First-principles data

crystal & space group & case & theory & remark & result & experiment \\
\hline
MgZr3 & P6_3/mmc & - & EAM (force field) & - & average volume per atom 22.5 Å³/atom & - \\
C3Ge2Si3 & P3m1 & +1.5% shear strain between [11-20] and [1-100] & DFT-HSE06 & - & calculated E_g 0.00 eV & - \\
Ge3Si11 & R3m & - & PET-OMat-S (machine-learned potential) & without LO-TO splitting & highest phonon wavenumber at q = 0 (without LO–TO splitting) 490 1/cm & - \\
S3SnZn & R-3 & - & rVV10 & without LO-TO splitting & highest phonon wavenumber at q = 0 (without LO–TO splitting) 332 1/cm & - \\
Ga2S4Sb & I4/m & +1.6% biaxial strain in the (001) plane & MACE-MPA-0 (machine-learned potential) & - & average volume per atom 26.3 Å³/atom & - \\
Cu4Si & I-42m & - & DFT-PBEsol & - & Drude ħω_p (rms average over x, y and z) 4.073 eV; in-plane Drude plasma frequency 3.991 eV; Drude ħω_p (c-axis component) 4.233 eV; direction-averaged ρλ 21.99 10⁻¹⁶ Ω m²; ρλ perpendicular to the c-axis 22.77 10⁻¹⁶ Ω m²; c-axis resistivity scaling figure of merit (ρ_0λ) 20.57 10⁻¹⁶ Ω m² & - \\
Hg4Pb2S3Se3 & P1 & +2% biaxial strain in the (001) plane & BEEF-vdW & doubtful: it relaxed to a cell whose proportions differ from the given one's by over 8% & average volume per atom 32.9 Å³/atom & - \\
Ir5Ta3 & Amm2 & - & MACE-MPA-0 (machine-learned potential) & - & formation energy -0.57 eV per atom & - \\
GeSc2Si & Amm2 & - & DFT-PBEsol & - & minimum optical phonon frequency ω_min at the Γ point (imaginary modes negative) 149.6 1/cm & - \\
HfRu2Si2 & I4/mmm & - & PET-OMat-S (machine-learned potential) & - & formation energy -0.71 eV per atom & - \\
K2NaSb & F-43m & - & DFT-PBEsol & - & hole conductivity effective mass (directional harmonic mean) 0.301 m_0; modulus of rigidity (Hill average) 8.37 GPa; E_Hill 21.45 GPa; single-crystal elastic constant C11 23.37 GPa; single-crystal elastic constant C12 12.82 GPa & - \\
As2CaZn2 & P-3m1 & - & DFT-PBEsol & without LO-TO splitting & highest phonon wavenumber at q = 0 (without LO–TO splitting) 215 1/cm & - \\
MgS7Zn6 & R3m & - & DFT-PBEsol & - & minimum optical phonon frequency ω_min at the Γ point (imaginary modes negative) 32.96 1/cm; mean phonon thermal conductivity κ_ph at a temperature of 300 K 20.29 W/mK; lattice thermal conductivity perpendicular to the c axis at 300 K 22.30 W/mK; lattice thermal conductivity (κ_xx + κ_yy + κ_zz)/3 at 300 K with one isotope per element 21.63 W/mK & - \\
TaPt5 & Cmmm & - & DFT-r2SCAN & - & formation energy -0.56 eV per atom & - \\
H6RhY & R-3m & - & RPA@r²SCAN & - & formation energy -0.37 eV per atom & - \\
MgSnBr6 & R-3 & -1.5% biaxial strain in the (0001) plane & SevenNet-0 (machine-learned potential) & - & E_strain 1.386 meV per atom; average in-plane stress (σ_xx + σ_yy)/2 (tensile > 0) -0.487 GPa & - \\
CsF4MgTl & I4mm & - & DFT-HSE06 & without LO-TO splitting & highest phonon wavenumber at q = 0 (without LO–TO splitting) 468 1/cm & - \\
CuGaSeTe & Cc & - & r²SCANh & - & calculated E_g 1.21 eV & CuGaSeTe (I-42d): band gap 1.5 eV (film, optical transmittance and reflectance) \\
Sr2Ag & I4/mcm & - & DFT-PBEsol & without LO-TO splitting & highest phonon wavenumber at q = 0 (without LO–TO splitting) 119 1/cm & - \\
Mo5Ti & P-3m1 & - & AM05 & doubtful & DOS near E_F (about ±0.2 eV) 0.499 states/eV per atom & - \\
Te3Y4 & R-3m & - & DFT (LDA) & - & calculated E_g 0.00 eV & - \\
As4CdGe2Mg & I-4 & at 1 GPa & PET-OMat-S (machine-learned potential) & - & average volume per atom 25.5 Å³/atom & - \\
Cl2I4Rb2Ti & C2/m & - & DFT-r2SCAN & - & average volume per atom 36.9 Å³/atom & - \\
Zn7Se2S4Te & Cm & - & Stillinger-Weber (force field) & - & average volume per atom 22.1 Å³/atom & - \\